First-principles data

crystal  symmetry  system  measured  method  remark  calculated VBM–CBM gap [eV]
(11-20) AsHfPZr surface  P-6m2, no. 187  9.2 Å film  -  DFT (r2SCAN)  -  0.0
(001) orthorhombic Cl2Pb surface  -  14.9 Å film  Cl2Pb (Pnma): band gap = 4.86 eV (probably a direct gap, at an unstated temperature, from optical spectra, on microcrystals embedded in NaCl)  DFT (PBEsol)  -  2.7
zhangpeishanite (BaClF)  -  (100) slab, 6.5 Å film  -  hybrid DFT (HSE06)  -  5.7
barium silver gallium germanide BaAg2GaGe  P4/nmm, no. 129  (100) slab, 6.8 Å film  -  DFT-LDA  -  0.0
TiMnFeAl intermetallic  F-43m, no. 216  (110) slab, 4.1 Å film  -  GAM  doubtful  0.0
ScNbSi  I4/mmm  (100) surface, 3.8 Å film  -  HISS  -  0.0
Cu2Ga2STe3  C2, no. 5  -  -  hybrid DFT (HSE06)  -  1.4
Ru3CoNiAl5 intermetallic  P4mm, no. 99  (110) slab, 4.2 Å film  -  DFT (PBEsol)  -  0.0
hafnium titanium telluride Hf2TiTe6  R-3, no. 148  -  -  rMS-RPBEl  -  0.0
LaAgCu  -  (110) film, about 8 Å thick (on the ordered crystal's own axes), with Sc for the outermost La  -  DFT (r2SCAN)  -  0.0
LaLuO3  R-3  (0001) surface, 10.2 Å film  LaLuO3 (Pnma): optical gap = 5.6 eV (at an unstated temperature, on a single crystal)  DFT (PBEsol)  -  1.7
Ca5PdAg4 intermetallic  P4/mmm, no. 123  (101) slab, 3.5 Å film  -  DFT (PBEsol)  -  0.0
LaRu2B2  -  (010) film, about 9 Å thick, with Y for the outermost La  -  HISS  -  0.0
ScZrIn intermetallic  -  (100)-oriented film, about 8 Å thick  -  hybrid DFT (HSE06)  -  0.0
(100) Se2TeZn3 surface  I-4m2, no. 119  8.2 Å film  -  DFT (r2SCAN)  -  2.1
hafnium titanium sulfide HfTi2S6  C2/m, no. 12  -  -  rev-vdW-DF2  doubtful: the gap is so narrow that the bands may be crossed or inverted  0.1
vanadium palladium nickel germanide VPd2NiGe2  P2_1/m, no. 11  (100) slab, 6.2 Å film  -  HSEsol  -  0.0
CuGa2Te4  I-42m  (101) surface, 15.5 Å film  -  hybrid DFT (HSE06)  -  0.0
CaSnS2  P4/nmm  (100) surface, 8.1 Å film  -  hybrid DFT (HSE06)  -  1.9
VAgAl2 intermetallic  P4/mmm, no. 123  (110) slab, 7.8 Å film  -  vdW-DF-C09  -  0.0
HfTiIr4Zn2 intermetallic  I-4m2, no. 119  -  -  AM05  -  0.0
Lu2CCl2  C2/m  -  -  LC-ωPBE  -  6.5
scandium gold selenide Sc4AuSe3  P2/c, no. 13  -  -  HLE17  -  0.0
strontium copper oxide SrCu3O4  Cmmm, no. 65  -  -  hybrid DFT (HSE06)  doubtful  2.7